Calculated properties

Q: What does PBEsol give for Re2CoGa in #225?
A: The DOS within ~0.2 eV of E_F is 1.353 states/eV per atom, the degree of spin polarisation around E_F is -47.44 % and the largest atomic spin magnetic moment is 0.905 Bohr magnetons.

Task: estimate the PBEsol result for a 2D sheet of TiVS4.
Answer: DOS within ~0.2 eV of E_F 0.549 states/eV per atom, degree of spin polarisation around E_F 8.63 % and largest atomic spin magnetic moment 0.163 Bohr magnetons

Q: What does PBEsol give for VTaSi2 in #65 (remark: doubtful)?
A: The DOS within ~0.2 eV of E_F is 0.594 states/eV per atom.

Q: What does PBE give for MnP in #194 (with the lattice vectors of MnAs)?
A: The DOS within ~0.2 eV of E_F is 0.675 states/eV per atom, the mean Fermi velocity ⟨v_F⟩ is 3.316 10⁵ m/s, the degree of spin polarisation around E_F is -15.78 % and the largest atomic spin magnetic moment is 2.885 Bohr magnetons.
Experimentally, unstrained MnP (Pnma) has an ordered moment of 1.29 μB (for Mn).

Q: What does r2SCAN give for Zr2CN in #12 ((001) plane strained biaxially by +1.2%)?
A: The DOS within ~0.2 eV of E_F is 0.248 states/eV per atom, the E_strained − E_unstrained is 5.915 meV per atom and the ⟨σ_∥⟩ (tension positive) is 6.275 GPa.

Task: estimate the LDA result for Pb2TiTaO6 in #123 (+1% [100] uniaxial strain, lateral dimensions fixed).
Answer: DOS within ~0.2 eV of E_F 0.299 states/eV per atom

Q: What does AM05 give for beta-Ti?
A: The DOS within ~0.2 eV of E_F is 2.192 states/eV per atom and the mean Fermi velocity ⟨v_F⟩ is 3.076 10⁵ m/s.

Q: What does PBEsol give for MnTe in #194 (strained +2.25% in shear between [0001] and [1-100]) (remark: doubtful)?
A: The DOS within ~0.2 eV of E_F is 0.351 states/eV per atom.

Q: What does LDA give for Sr2ZrNbO6 in P4/mmm (at 4 GPa)?
A: The DOS within ~0.2 eV of E_F is 0.193 states/eV per atom.

Task: estimate the r2SCAN result for MnCoFe6 in #25 (at p = 16 GPa).
Answer: DOS within ~0.2 eV of E_F 1.071 states/eV per atom

Q: What does rev-vdW-DF2 give for GeSi3C3Sn in #156 (at p = 6 GPa)?
A: The DOS within ~0.2 eV of E_F is 0.231 states/eV per atom.

Q: What does SCAN give for V2AlC MAX phase in P63/mmc (-1% biaxial strain in the (0001) plane)?
A: The DOS within ~0.2 eV of E_F is 0.525 states/eV per atom.

Q: What does PBEsol give for VWO5 in I4mm (at 7.5 GPa)?
A: The DOS within ~0.2 eV of E_F is 0.289 states/eV per atom.

Q: What does r2SCAN+rVV10 give for Ta3Nb3Pb2 in #155?
A: The DOS within ~0.2 eV of E_F is 1.035 states/eV per atom.

Q: What does optB88-vdW give for Pd3NiGeSi3 in Pm?
A: The DOS within ~0.2 eV of E_F is 0.292 states/eV per atom.

Q: What does PBE give for FeNbTe3 in #11 (magnetic moments reversed on every other (010) plane)?
A: The DOS within ~0.2 eV of E_F is 0.500 states/eV per atom and the largest atomic spin magnetic moment is 2.326 Bohr magnetons.